r2SCAN predicts that CaY2SnN in P4/mmm has an average DOS within approximately ±0.4 eV of the Fermi level of 0.392 states/eV per atom.
rVV10 gives RuCl₂Br in Cc an average DOS within approximately ±0.4 eV of the Fermi level of 0.697 states/eV per atom.
PET-OMat-S (machine-learned potential) predicts that SrMgAg₂In₂ in P3̄m1 (remark: without LO-TO splitting) has a highest phonon wavenumber at q = 0 (without LO–TO splitting) of 171 1/cm.
HSE06 gives a neutral Au vacancy (site 3 of 3) in Sr2Au3Ag in Cm (24-atom cell, from the pure elements) (remark: doubtful: it includes the strain energy of another functional's geometry) a defect formation enthalpy ΔH_f of 1.19 eV.
PET-OMat-S (machine-learned potential) gives Hf₂AlSi₂ in Immm a lowest optical phonon frequency at Γ (imaginary shown as negative) of 82.04 1/cm.
HSE06 predicts that substitutional Pb (8-fold site) in In in P6₃/m (1 in 24) (remark: doubtful: the cells may differ in a second way, such as a distortion that only some of them made, so their differences needn't come from the stated change) has a substitution energy of 0.00 eV.
r2SCAN+D3(BJ) predicts that a neutral S monovacancy (site 6 of 7) in NbW₃S₇Se in Cm (24-atom cell) has an average DOS within approximately ±0.4 eV of the Fermi level of 0.163 states/eV per atom.
TM gives In replacing Zn in Ti₅PtZn₂ in C2/m (1 in 8) an average DOS within approximately ±0.4 eV of the Fermi level of 1.152 states/eV per atom.
HSE06 gives a (112̄0)-oriented IrCo₂Ni surface in P6̄m2 (3.9 Å film) an average DOS within approximately ±0.2 eV of the Fermi level of 0.291 states/eV per atom, a spin polarization near the Fermi level of -13.52 % and a highest spin moment of any atom of 2.369 μ_B.
PBEsol+DMFT predicts that Ir substituting for Ru (site 4 of 4) in TaNbRu4Rh2 in Pmm2 (1 in 16) has a highest long-lived on-site d-electron moment in the paramagnetic (PM) phase of 0.176 μ_B and a largest unscreened (instantaneous) d-shell local moment of 1.702 μ_B.
r2SCAN+SOC predicts that Sr₂RuH₆ in Fm3̄m has a V/N of 12.2 A^3/atom. Experimentally, it has a volume of 12.19 Å³/atom (diffraction).
r2SCAN gives Bi substituting for Zr in SrZrGeO5 in C2/c (1 in 4) a lattice constant a of 7.006 Å, a lattice constant b of 9.438 Å, a unit-cell edge length c of 7.569 Å, an average distance from the impurity site to the 6 nearest atoms of 2.229 Å and a relative change in mean atomic volume of 1.702 %.
PBEsol gives a (100)-oriented Zn₃SSeTe surface in Imm2 (6.1 Å film) a γ_surf of 0.41 J/m².
PBEsol predicts that Pt replacing Co (next to 4 Mn and 8 Ni) in MnFeCo₂Ni₄ in P4/mmm (1 in 8) has a substitution energy of -0.58 eV.
DD-r2SCANH predicts that As substituting for P (site 3 of 3) in InAl4P3Sb2 in Cm (1 in 9) has a theoretical largest eigenvalue gap in the neighborhood of the Fermi level of 1.702 eV and a theoretical E_LUMO − E_HOMO of 1.702 eV.
HSE06 predicts that Zr₄Pt₄SnGeSi₂ in Pm has a Debye temperature from elastic wave velocities of 337.5 K.